Computed values

formula  symmetry  functional  remark  bulk modulus [GPa]  measured
SrPdGa₂ intermetallic  R3̄m  PET-MAD-S 1.6 (machine-learned potential)  -  61  -
RbK₂PtO₄ (rubidium potassium platinum oxide)  I4̄m2  MACE-MPA-0 (machine-learned potential)  -  30  -
Li₄Ba₂Cd₄Si₃Ge  Cm  PET-OMat-S (machine-learned potential)  -  39  -
Cd₂Si₂SbAs₃  C2  HSE06 hybrid DFT  -  64  -
Al4PAsSb2  Amm2  GGA-PBEsol  -  64  -
CsRbS₂ (cesium rubidium sulfide)  Imm2  GGA-PBEsol  -  15  -
Ti3CuGa3  C2/m  PET-OMat-S (machine-learned potential)  -  116  -
HfZr₂NbN₄ (hafnium zirconium niobium nitride)  R3m  MACE-MPA-0 (machine-learned potential)  -  270  -
Co5Al2Ga4  Imm2  MACE-MPA-0 (machine-learned potential)  -  158  -
Ba₃HfTi₂O₉ (barium hafnium titanium oxide)  Amm2  MACE-MPA-0+D3(BJ) (machine-learned potential)  -  130  -
Y₄ScSe₄ (yttrium scandium selenide)  I4/m  GGA-PBEsol  -  75  -
TiMo₃ intermetallic  Immm  GGA-PBEsol  -  233  -
Cs₂Cd₂Br₅Cl  I4/mmm  PET-OMAD-S (machine-learned potential)  -  30  -
alpha-silver gallium oxide  R3̄m  GGA-PBEsol  -  156  bulk modulus = 172 GPa (delafossite, powder, high-pressure X-ray diffraction)
LiSr4Bi3O12  Im-3m  MACE-MPA-0+D3(BJ) (machine-learned potential)  -  94  -
Li2SrAsH  Cmcm  PET-OMat-S (machine-learned potential)  -  37  -
MoCu₂Ru₂Ni₃ intermetallic  Pmm2  GGA-PBEsol  -  241  -
Hg₄S₃Te  Pmn2₁  Stillinger-Weber (force field)  -  61  -
Ir₄Rh₄Ni intermetallic  I4/mmm  PET-OMat-S (machine-learned potential)  -  277  -
Sc₂Co₄MgZn intermetallic  Amm2  r2SCAN meta-GGA  doubtful: the cells may be in different spin or electronic states, so their differences needn't come from the stated change  132  -
InB2As3  Imm2  r2SCAN meta-GGA  -  100  -
B2 neptunium arsenide  -  MACE-MPA-0 (machine-learned potential)  -  88  NpAs (Fm-3m): bulk modulus = 70 GPa (high-pressure X-ray diffraction)
HfZr₂S₃Se₃  R3  rVV10  -  37  -
CsRbF₄ (cesium rubidium fluoride)  Cmmm  r2SCAN meta-GGA  -  22  -
Cs₂Li₂CdHgSe₄  C222  PET-OMAD-S (machine-learned potential)  -  23  -
MgZnAl₄O₈ (magnesium zinc aluminum oxide)  Amm2  rigid-ion Morse (force field)  -  233  -
Sc₂ZnAl₂ intermetallic  P4/mbm  PET-OMat-S (machine-learned potential)  -  77  -
YPd₂ZnGa₂ intermetallic  P3̄m1  PET-OMat-S (machine-learned potential)  -  96  -
SrPdP (strontium palladium phosphide)  P6̄m2  GGA-PBEsol  -  83  -
MoW₂Pt₆Cu₃ intermetallic  Cmmm  EAM (force field)  -  190  -
Sr₃Zn₂Ga intermetallic  P3̄m1  MACE-MPA-0 (machine-learned potential)  -  28  -
Ag₂Zn₄AlGaO₈  Amm2  MACE-MPA-0 (machine-learned potential)  -  115  -